Formula, Space group, Case, Method, Formation energy [eV/atom], observed
Sr3Cu2Ge3, Pnma, -, r²SCAN, -0.5, -
Mn3Si (trimanganese silicide), I4/mmm, -, r²SCAN, -0.3, Mn3Si (Fm-3m): formation enthalpy = -0.35451 eV/atom
ZrCuCd, P4/nmm, -, r²SCAN, -0.1, -
ZrMoN, P4/nmm, -, PBEsol, -1.3, -
Gd3Y5O12, P1, -, r²SCAN, -3.8, -
Ba6La2Fe4O15, Cc, -, r2SCAN+U, -2.7, -
NaUO3, Pnma, -, r2SCAN+U, -3.1, "formation enthalpy = -1494.9 kJ/mol (298.15 K, solution calorimetry)"
Tb16WP15, Im-3m, -, PBEsol, -1.4, -
Ba12PtAu6, R-3, -, r2SCAN+rVV10, -0.6, -
ScGeTe3, R-3, -, r2SCAN+rVV10, -0.8, -
Mg16Cr7NbN24, Pm, -, r²SCAN, -0.9, -
NaBi5Ta4O18, Cm, -, r2SCAN+rVV10, -2.4, -
CaLa12Ag3Ge4S28, P3, -, r2SCANh, -1.8, -
Cs6SeCl4, R-3c, -, r2SCAN+rVV10, -1.9, -
LiGe3AsTe5, R3m, -, r2SCAN+rVV10, -0.2, -
Sc3SnO, Cmcm, -, r2SCAN+rVV10, -1.7, -
TiV2GeN, Cmcm, non-spin-polarized, r²SCAN, -0.9, -
hcp Cu, P63/mmc, -, r2SCAN+rVV10, 0.0, -
CrB-type HfAl, Cmcm, -, r2SCAN+rVV10, -0.5, "formation enthalpy = -79.79 kJ/mol, or -0.4135 eV/atom (direct synthesis calorimetry)"
ThFeIr2, P4/mmm, -, r²SCAN, -0.4, -
Y4C5, Pmc21, -, r²SCAN, -0.5, -
Al2BiP, I-42d, -, HSE06, -0.3, -
Ta63N64Po, Fm-3m, no spin, r²SCAN, -0.9, -
CuMg30AlO32, P4/mmm, -, r²SCAN, -2.9, -
Hf5NiAs3, P63/mcm, -, r²SCAN, -0.8, -
TlGa32Al15O72, P3, -, r²SCAN, -2.4, -
CaBi2Te4, R-3m, -, r2SCAN+rVV10, -0.7, -
NiAs-type VP, P63/mmc, -, r²SCAN, -0.9, "formation enthalpy = -255.2 kJ/mol (298 K, relative to red phosphorus)"
CsU3O9, P6/mmm, -, r²SCAN, -3.2, -
α-manganese molybdate, -, -, r2SCAN+U, -2.0, "formation enthalpy = -1190 kJ/mol (298 K, thermochemical tables)"
Al24VB7N32, P1, -, r²SCAN, -1.3, -
Si4TeS, P21/m, non-spin-polarized, r2SCAN+rVV10, 0.0, -